* GaAl2N3 (space group #119), biaxially strained by -3% in the (001) plane: PET-OMat-S+D3(BJ) (machine-learned potential) mean lattice thermal conductivity at 300 K 140.1 W/(m K), lattice thermal conductivity across the c axis at 300 K 163.4 W/(m K), mean lattice thermal conductivity at 300 K with a single isotope of each element 148.2 W/(m K)
* CdHgS2 (space group #160): PET-MAD-S 1.6 (machine-learned potential) mean lattice thermal conductivity at 300 K 1.167 W/(m K), lattice thermal conductivity across the c axis at 300 K 1.329 W/(m K), lattice thermal conductivity along the c axis at 300 K 0.843 W/(m K), mean lattice thermal conductivity at 300 K with a single isotope of each element 1.177 W/(m K)
* Mg5ZnO6 (space group #123), biaxially strained by +1% in the (001) plane: DFT-r2SCAN mean lattice thermal conductivity at 300 K 19.89 W/(m K), lattice thermal conductivity across the c axis at 300 K 23.07 W/(m K), lattice thermal conductivity along the c axis at 300 K 13.52 W/(m K), mean lattice thermal conductivity at 300 K with a single isotope of each element 20.71 W/(m K)
* Ga3BN4 (space group P-43m): DFT-r2SCAN mean lattice thermal conductivity at 300 K 78.13 W/(m K), mean lattice thermal conductivity at 300 K with a single isotope of each element 87.32 W/(m K)
* YAgTe2 (space group #156): DFT-PBEsol (remark: doubtful) mean lattice thermal conductivity at 300 K 1.214 W/(m K), lattice thermal conductivity across the c axis at 300 K 1.394 W/(m K), mean lattice thermal conductivity at 300 K with a single isotope of each element 1.216 W/(m K)
* CuInSe2 (space group P-4m2): PET-OMAD-S (machine-learned potential) mean lattice thermal conductivity at 300 K 6.256 W/(m K), lattice thermal conductivity across the c axis at 300 K 6.555 W/(m K), lattice thermal conductivity along the c axis at 300 K 5.660 W/(m K), mean lattice thermal conductivity at 300 K with a single isotope of each element 6.310 W/(m K); vs lab value: CuInSe2 (I-42d): thermal conductivity = 4.6 W/(m K) (300 K), thermal conductivity = 3.7 W/(m K) (298 K); CuInSe2 (chalcopyrite, I-42d): thermal conductivity = 3.7 W/(m K) (300 K)
* zinc-blende BP (space group #216): DFT-PBEsol mean lattice thermal conductivity at 300 K 493.3 W/(m K), mean lattice thermal conductivity at 300 K with a single isotope of each element 550.8 W/(m K); vs lab value: thermal conductivity = 4.6 W/(cm K) (zincblende)
* Mg2CdZnO4 (space group P-4m2), at 2 GPa: DFT-r2SCAN mean lattice thermal conductivity at 300 K 22.87 W/(m K), lattice thermal conductivity across the c axis at 300 K 29.08 W/(m K), lattice thermal conductivity along the c axis at 300 K 10.44 W/(m K), mean lattice thermal conductivity at 300 K with a single isotope of each element 24.37 W/(m K)